formula & symmetry & case & functional & remark & result & measured \\
\hline
wurtzite InN & P63mc & - & rev-vdW-DF2 & - & formation enthalpy -0.02 eV per atom & formation enthalpy = -4.8 kcal/mol (298 K) \\
ZrS2 & P42/nmc & - & PBEsol & doubtful & hole conductivity effective mass (directional harmonic mean) 0.349 m_0 & - \\
WS$_{2}$ & - & atomically thin sheet, +4% in-plane biaxial strain & HSE06 & - & calculated smallest direct gap 1.865 eV & - \\
TiScN$_{2}$ & P4/mmm & - & RPBE & - & N(E$_{F}$) 0.305 states/eV per atom; avg. Fermi velocity v$_{F}$ 6.162 10⁵ m/s & - \\
LiPSe$_{2}$ & C2/m & - & WC & - & G$_{H}$ 19.38 GPa; VRH Young's modulus 46.93 GPa; relative energy E$_{rel}$ (reference: Cc structure) 18.99 meV/atom; Poisson's ratio (Voigt–Reuss–Hill average) 0.211; longitudinal wave velocity of the polycrystalline aggregate 3.629 km/s; polycrystalline transverse sound velocity 2.197 km/s & - \\
Ga2AlN3 & P3m1 & P3m1 order with 33% unlike pairs & PBEsol & - & V/N 11.1 Å3/atom & - \\
CoGe$_{2}$ & Cmce & -0.5% biaxial strain parallel to (001) & PET-MAD-S 1.6 (machine-learned potential) & - & V/N 13.9 Å3/atom & - \\
NiCoFe$_{6}$ & Amm2 & - & PBEsol & - & formation enthalpy 0.02 eV per atom & - \\
SnInAg$_{6}$ & P4/mmm & -1.5% biaxial strain parallel to (001) & LDA & - & average DOS within approximately ±0.2 eV of the Fermi level 0.303 states/eV per atom & - \\
Sn$_{3}$HfO$_{8}$ & Pmm2 & - & PBE & - & electron band mass 0.22 m_0 & - \\
Al$_{2}$O$_{3}$ & R3m & - & PBE & - & calculated electronic band gap 3.98 eV & Al2O3 (phase not stated): band gap = 8.8 eV \\
NaBaBi & P-62m & +2.25% biaxial strain in the (0001) plane & PBEsol & - & calculated smallest direct gap 0.180 eV & - \\
Ni$_{6}$PtCo & P4/mmm & - & PBEsol & - & calculated density 11.38 g/cc; average distance from each atom to its closest neighbor 2.455 Å; unit cell dimension a 3.543 Å; length of lattice vector c 7.044 Å; average distance from the Co site to its 12 nearest neighbors 2.461 Å & - \\
ZrGeO$_{4}$ & I$\bar{4}$m2 & - & LDA & - & unit cell dimension a 3.788 Å; length of lattice vector c 10.20 Å; calculated density 5.171 g/cc; average distance from each atom to its closest neighbor 1.916 Å; minimum first-shell distance around Zr 2.011 Å; longest Zr–neighbour distance in the first coordination sphere 2.168 Å & - \\
Nb$_{4}$Ta$_{3}$N$_{7}$ & I4mm & - & PBE & - & average DOS within approximately ±0.4 eV of the Fermi level 0.459 states/eV per atom; configurational energy relative to the ordered I4/mmm structure containing 57% unlike pairs 4.602 meV/atom & - \\
ordered MgS$_{0.8}$Se$_{0.2}$ & Imm2 & - & r²SCAN & - & formation enthalpy -1.61 eV per atom & - \\
NiCuO$_{4}$ & - & atomically thin sheet & r²SCAN & - & average DOS within approximately ±0.2 eV of the Fermi level 0.326 states/eV per atom; spin polarization near the Fermi level 98.52 %; largest local spin magnetic moment μ$_{spin}$ 0.446 μB & - \\
ZrWS$_{3}$Se & P3m1 & -1.2% biaxial strain parallel to (0001) & PBE+D3(BJ) & - & V/N 19.6 Å3/atom & - \\
cubic AlCs$_{3}$F$_{6}$ & - & uniaxially strained by +2% along [111] & RPBE & - & V/N 22.2 Å3/atom & unstrained AlCs3F6 (Fm-3m): volume = 20.26 Å³/atom (diffraction) \\
CdHgCs$_{4}$Te$_{2}$ & R$\bar{3}$m & +1% biaxial strain parallel to (0001) & PBE & - & unit cell dimension a 6.523 Å; length of lattice vector c 31.49 Å; calculated density 4.721 g/cc; average distance from each atom to its closest neighbor 3.930 Å; minimum first-shell distance around Hg 3.925 Å; longest Hg–neighbour distance in the first coordination sphere 3.984 Å & - \\
diamond-cubic Ge & Fd-3m & - & r²SCAN & - & bulk modulus B$_{0}$ 74 GPa & bulk modulus = 77.2 GPa (diamond, 298 K) \\
ScGaAlN3 & I4mm & - & PET-MAD-S 1.6+D3(BJ) (machine-learned potential) & - & V/N 9.6 Å3/atom & - \\
InAgSeS & I2$_{1}$2$_{1}$2$_{1}$ & - & LAK & - & electron band mass 0.14 m_0 & - \\
TaSiC2 & P3m1 & - & MACE-MPA-0 (machine-learned potential) & - & V/N 11.8 Å3/atom & - \\